Calculations on In₅P₄As [Imm2] (+1.5% uniaxial strain along [010]) with PBE yield a cell volume per atom of 27.2 Å3/atom.

With PBE, we obtain for zincite (ZnO) a bulk modulus K of 129 GPa. Measurements on ZnO (P63mc) find a bulk modulus of 139.4 GPa (adiabatic).

With PBE, we obtain for La2Co2Pt4P3 [I41/amd] a maximum local spin moment of 1.160 Bohr magnetons.

Calculations on orthorhombic ZnGeN2 [Pna21] (+3% biaxial strain in the (001) plane, other dimensions held) with PET-OMat-S (machine-learned potential) yield a ΔE vs. the undeformed cell of 24.28 meV/atom and an average in-plane stress (tensile positive) of 10.26 GPa.

Calculations on LaYPt4Ge4 [P4mm] with PBEsol yield a Fermi-level density of states of 0.553 states/eV per atom.

Calculations on intermetallic FeNi₅ [P-3m1] (-1.2% uniaxial strain along [0001]) with PBE yield a DOS near E_F (about ±0.2 eV) of 1.376 states/eV per atom, a spin polarisation near the Fermi level of -74.77 %, a maximum local spin moment of 2.517 Bohr magnetons, a ΔE vs. the undeformed cell of 1.673 meV/atom and a longitudinal stress in uniaxial tension (+) or compression (−) of -3.877 GPa.

Calculations on scandium aluminum gallium nitride (Sc₂AlGa₃N₆) [Cm] (at 1.5 GPa) with HSE06 yield a calculated band gap of 3.18 eV.

With LDA, we obtain for hafnium tantalum vanadium sulfide (HfTaV₂S₈) [P2/m] (remark: doubtful: the cells may be in different spin or electronic states, so their differences needn't come from the stated change) a DOS near E_F (about ±0.4 eV) of 0.576 states/eV per atom.

With PBE, we obtain for HfNbGe4 [F222] (-1.5% biaxial strain in the (001) plane) a largest Ge–ligand distance in the first coordination shell of 3.408 Å and an out-of-plane strain ε_⊥ for the (001) orientation of 0.817 %.

Calculations on a sheet of In₂ClBr (+2% biaxial strain in its plane) with PBEsol yield a m_h* (harmonic average over directions) of 0.455 m0, a ΔE vs. the undeformed cell of 1.985 meV/atom and an avg. in-plane σ_2D (tension > 0) of 0.407 N/m.

Calculations on indium sodium oxide (InNaO) [P4/mmm] (+0.5% biaxial strain in the (001) plane) with r2SCAN yield a DOS near E_F (about ±0.2 eV) of 0.198 states/eV per atom.

Calculations on SnGeO₄ [P321] (at 2 GPa) with PBE0@PBE yield a calculated minimum direct band gap of 4.662 eV.

Calculations on intermetallic Y₅Ni₂Bi [I4/mcm] with PBE (remark: doubtful: it includes the strain energy of another functional's geometry) yield a heat of formation of -0.46 eV atom⁻¹.

With r2SCAN, we obtain for a sheet of Mo₄SSeTe₆ (-3% biaxial strain in its plane) a DOS near E_F (about ±0.2 eV) of 0.270 states/eV per atom.

Calculations on Ga₃B₃N₅As [Cm] (+2.4% uniaxial strain along [100], other dimensions held) with HSE06@PBE yield a calculated minimum direct band gap of 1.213 eV.

With PBEsol, we obtain for Hg₂PI [R3m] a cell volume per atom of 31.3 Å3/atom.

Calculations on Li2Mn3C2 [Pbam] with PBE yield a maximum local spin moment of 1.640 Bohr magnetons.

Calculations on In5GaAs6 [Pm] (+0.75% biaxial strain in the (010) plane) with PBE yield a cell length a of 7.542 Å, a b lattice parameter of 4.294 Å, a length of lattice vector c of 10.66 Å, a ρ of 5.257 g/cc, a mean distance to the closest neighbouring atom of 2.623 Å and a minimum distance from Ga to its nearest neighbors of 2.526 Å.

With PBE, we obtain for orthorhombic ScGdO₃ a cell length a of 5.783 Å, a b lattice parameter of 8.024 Å, a length of lattice vector c of 5.516 Å, a ρ of 6.492 g/cc, a mean distance to the closest neighbouring atom of 2.143 Å and a minimum distance from Sc to its nearest neighbors of 2.101 Å. When it is measured, a = 5.745, b = 7.931, c = 5.481 Å (orthorhombic perovskite, Pnma setting, powder X-ray diffraction, on the paper's own axes) and the density is 6.638 g/cm³ (perovskite, from unit-cell volume).

Calculations on tantalum silicide (TaSi₂) [Cmcm] with MACE-MPA-0 (machine-learned potential) yield an E − E(Fddd) of 112.3 meV/atom.

Calculations on ScInGa2O6 [P-3m1] (-1% biaxial strain in the (0001) plane) with PBEsol yield a cell volume per atom of 11.2 Å3/atom.

With rev-vdW-DF2, we obtain for Sn₃GeSe₄ [Pm] (+0.5% biaxial strain in the (001) plane) a m_h* (harmonic average over directions) of 0.264 m0, a ΔE vs. the undeformed cell of 0.279 meV/atom and an average in-plane stress (tensile positive) of 0.406 GPa.

With SCAN, we obtain for ScAlN2O8 [C2] (remark: doubtful) a conduction-band effective mass of 3.89 m0.

With LDA, we obtain for intermetallic AgCu [P4/mmm] a cell volume per atom of 13.6 Å3/atom.

With rigid-ion Morse (force field), we obtain for tetragonal TiBaO₃ [P4mm] (remark: doubtful; without LO-TO splitting) an ω_max(Γ) of 644 1/cm. In experiments on it, the highest zone-centre phonon is 515 cm⁻¹ (single crystal, Raman).

Calculations on TiVO4 [P21/m] (-3% uniaxial strain along [010], other dimensions held) with PBEsol yield a magnetic moment of 0.17 Bohr magnetons per atom.

Calculations on zinc-blende SiGe with PBE (remark: without LO-TO splitting) yield an ω_max(Γ) of 399 1/cm. In experiments on Si0.5Ge0.5 (diamond-type random alloy, Fd-3m), the highest zone-centre phonon is 490 cm⁻¹ (film, 300 K, Raman scattering).

With PBEsol, we obtain for Ni₆SiGe₂ [P-6] a cell volume per atom of 11.2 Å3/atom.

Calculations on orthorhombic SnTi₃ (+1% uniaxial strain along [010]) with LDA yield a DOS near E_F (about ±0.2 eV) of 0.914 states/eV per atom, a ΔE vs. the undeformed cell of 0.742 meV/atom and a longitudinal stress in uniaxial tension (+) or compression (−) of 1.458 GPa.

Calculations on magnesium zinc oxide (Mg₂ZnO₃) [C2/m] (-3% biaxial strain in the (010) plane, other dimensions held) with PBEsol yield a conduction-band effective mass of 0.31 m0.

With r2SCAN, we obtain for AuSbO₂ [R-3m] (on the lattice of AuAlO2) a DOS near E_F (about ±0.2 eV) of 0.409 states/eV per atom and an average Fermi velocity of 4.660 10⁵ m/s.

With PBEsol, we obtain for intermetallic PdAuAgPb [R-3m] (at 5 GPa) a DOS near E_F (about ±0.2 eV) of 0.323 states/eV per atom.